DFT results

Crystal & Space group & System & Functional & Remark & Result & observed \\
\hline
hexagonal MnTe & P6_3/mmc, #194 & - & PBEsol & doubtful & mean density of states in a window of roughly ±0.2 eV centred on E_F 0.162 states/eV per atom & - \\
hexagonal BiInS2 & P-6m2, #187 & at a pressure of 3 GPa & r2SCAN+SOC & doubtful & mean density of states in a window of roughly ±0.2 eV centred on E_F 0.215 states/eV per atom & - \\
Heusler Ni2MnSb & - & - & r2SCAN & - & mean density of states in a window of roughly ±0.2 eV centred on E_F 0.492 states/eV per atom; Fermi velocity averaged over the Fermi surface 4.883 10⁵ m/s; degree of spin polarisation around E_F -14.70 %; Voigt–Reuss–Hill shear modulus 29.22 GPa; Young's modulus (Voigt–Reuss–Hill average) 82.27 GPa; elastic modulus C11 154.1 GPa & - \\
monoclinic ordered Sn0.5Ge0.4Si0.1 & Cm, #8 & uniaxial [010] strain of +1% & revTPSS & - & mean density of states in a window of roughly ±0.2 eV centred on E_F 0.068 states/eV per atom; strain energy 0.616 meV atom⁻¹; stress along the uniaxial loading direction (positive for tension) 0.728 GPa & - \\
cubic NiPtSi & F-43m, #216 & at a pressure of 15 GPa & revPBE & - & mean density of states in a window of roughly ±0.2 eV centred on E_F 0.582 states/eV per atom; Fermi velocity averaged over the Fermi surface 6.922 10⁵ m/s & - \\
orthorhombic NbOS & Pmn2_1, #31 & - & PBEsol & - & mean density of states in a window of roughly ±0.2 eV centred on E_F 0.501 states/eV per atom & - \\
orthorhombic Pt2GeNi & Pmn2_1, #31 & keeping the Pt2GeSi lattice & r2SCAN+rVV10 & - & mean density of states in a window of roughly ±0.2 eV centred on E_F 0.796 states/eV per atom & - \\
face-centered cubic Au & - & - & PBE & - & mean density of states in a window of roughly ±0.2 eV centred on E_F 0.281 states/eV per atom; Fermi velocity averaged over the Fermi surface 13.50 10⁵ m/s; Voigt–Reuss–Hill shear modulus 20.97 GPa; Young's modulus (Voigt–Reuss–Hill average) 60.06 GPa; elastic modulus C11 163.0 GPa; elastic modulus C12 139.1 GPa & shear modulus 27 GPa (approximate value), Young's modulus 79 GPa (fcc), C11 192.5 GPa (single crystal), C12 163.8 GPa (fcc, single crystal, 298 K, adiabatic) \\
trigonal Al3Ag2 & P-3m1, #164 & uniaxial [0001] strain of -4.5% & PBEsol & - & mean density of states in a window of roughly ±0.2 eV centred on E_F 0.333 states/eV per atom & - \\
trigonal Ga2MgLiGe2 & P3m1, #156 & - & WC & - & mean density of states in a window of roughly ±0.2 eV centred on E_F 0.291 states/eV per atom & - \\
orthorhombic VTiC2 & Pmmm, #47 & - & PBE & - & mean density of states in a window of roughly ±0.2 eV centred on E_F 0.584 states/eV per atom; Fermi velocity averaged over the Fermi surface 3.896 10⁵ m/s & - \\
orthorhombic GaZn3Ni3Sb & Amm2, #38 & biaxial ε_∥ = +1.2%, (001) plane & PBEsol & - & mean density of states in a window of roughly ±0.2 eV centred on E_F 0.404 states/eV per atom; strain energy 1.432 meV atom⁻¹; average in-plane normal stress (+ tensile, − compressive) 1.738 GPa & - \\
cubic Cr & Fm-3m, #225 & - & PBEsol & - & mean density of states in a window of roughly ±0.2 eV centred on E_F 1.768 states/eV per atom; Fermi velocity averaged over the Fermi surface 3.374 10⁵ m/s & - \\
Pb2ZrTaO6 & P4/mmm & at 12 GPa & LAK & - & mean density of states in a window of roughly ±0.2 eV centred on E_F 0.429 states/eV per atom & - \\
tetragonal TaSbS5 & I4mm, #107 & - & PBEsol & - & mean density of states in a window of roughly ±0.2 eV centred on E_F 0.428 states/eV per atom & - \\
tetragonal Co2Sr2O5 & P4/mmm, #123 & ↑↓↑↓ spin stacking of (100) planes & PBE & - & mean density of states in a window of roughly ±0.2 eV centred on E_F 0.848 states/eV per atom; degree of spin polarisation around E_F 27.34 %; largest local magnetic moment (spin contribution) 2.059 μ_B; relative energy (reference: run with ferromagnetic initial moments) 174.4 meV per Co atom & SrCoO2.5 (Ima2): ordered moment 3.12 μB (for Co, give or take 0.13, the larger of two, on the octahedral site, at 10 K, by neutron diffraction, on a powder) \\
CrPS3 & C2/m & - & rVV10 & - & mean density of states in a window of roughly ±0.2 eV centred on E_F 0.388 states/eV per atom; degree of spin polarisation around E_F -16.83 %; largest local magnetic moment (spin contribution) 2.531 μ_B & - \\
tetragonal Zr2Ba2N3F3 & P4mm, #99 & - & PBE & doubtful: the k-mesh, or the interpolation on it, may be too coarse & mean density of states in a window of roughly ±0.2 eV centred on E_F 0.138 states/eV per atom & - \\
WNbSe4 & - & free-standing 2D crystal, keeping the NbWS4 lattice & PBEsol & - & mean density of states in a window of roughly ±0.2 eV centred on E_F 0.658 states/eV per atom & - \\
ReMoSe4 & - & free-standing 2D crystal & PBEsol & - & mean density of states in a window of roughly ±0.2 eV centred on E_F 0.472 states/eV per atom & - \\
Ca3BaS & Pm-3m & - & PBE & - & mean density of states in a window of roughly ±0.2 eV centred on E_F 0.964 states/eV per atom; Voigt–Reuss–Hill shear modulus 8.48 GPa; Young's modulus (Voigt–Reuss–Hill average) 22.61 GPa; elastic modulus C11 34.37 GPa; elastic modulus C12 16.79 GPa; elastic modulus C44 8.27 GPa & - \\
trigonal TaSnTiS6 & P3m1, #156 & biaxial ε_∥ = -1%, (0001) plane & LDA (VWN) & - & mean density of states in a window of roughly ±0.2 eV centred on E_F 0.271 states/eV per atom & - \\
hexagonal TaAs & P6_3mc, #186 & - & PBE & - & mean density of states in a window of roughly ±0.2 eV centred on E_F 0.771 states/eV per atom; Fermi velocity averaged over the Fermi surface 2.396 10⁵ m/s; ΔE relative to I41md 771.4 meV atom⁻¹ & - \\
Fe2O3 & R-3c & +2% uniaxial strain along [11-20] & PBEsol & - & mean density of states in a window of roughly ±0.2 eV centred on E_F 0.831 states/eV per atom; degree of spin polarisation around E_F -80.95 %; largest local magnetic moment (spin contribution) 0.974 μ_B & unstrained Fe2O3 (α, corundum, R-3c): ordered moment 5 μB (for Fe, approximate, neutron diffraction) \\
tetragonal Al2CuNi & P4/mmm, #123 & - & PBEsol & - & mean density of states in a window of roughly ±0.2 eV centred on E_F 0.223 states/eV per atom; Fermi velocity averaged over the Fermi surface 9.846 10⁵ m/s; Voigt–Reuss–Hill shear modulus 67.84 GPa; Young's modulus (Voigt–Reuss–Hill average) 177.5 GPa; elastic modulus C11 280.9 GPa; elastic modulus C12 46.17 GPa & - \\
Hf3Nb2CN4 & R-3m & +5.4% shear strain between [1-100] and [0001] & r2SCAN & - & mean density of states in a window of roughly ±0.2 eV centred on E_F 0.328 states/eV per atom & - \\
trigonal CuPt & P3m1, #156 & - & RPBE & - & mean density of states in a window of roughly ±0.2 eV centred on E_F 0.536 states/eV per atom & - \\
tetragonal WNbO4 & I-4m2, #119 & biaxial ε_∥ = +2.4%, (001) plane & MS2 & - & mean density of states in a window of roughly ±0.2 eV centred on E_F 0.267 states/eV per atom & - \\
hexagonal PtFe & P-6m2, #187 & - & PBE & - & mean density of states in a window of roughly ±0.2 eV centred on E_F 0.858 states/eV per atom; Fermi velocity averaged over the Fermi surface 3.725 10⁵ m/s; degree of spin polarisation around E_F -55.38 %; largest local magnetic moment (spin contribution) 2.864 μ_B & PtFe (CuAuI type, P4/mmm): ordered moment 2.8 μB (for Fe, 300 K, ordered, moment parallel to c, neutron diffraction) \\
Ni3AgInBi & P3m1 & - & PBE & - & mean density of states in a window of roughly ±0.2 eV centred on E_F 0.447 states/eV per atom & - \\
Co2PtNiSi4 & Pm & at 4.5 GPa & PBE & - & mean density of states in a window of roughly ±0.2 eV centred on E_F 0.310 states/eV per atom & - \\
trigonal Ge4Si3C & P3m1, #156 & - & PBEsol & - & mean density of states in a window of roughly ±0.2 eV centred on E_F 0.112 states/eV per atom & - \\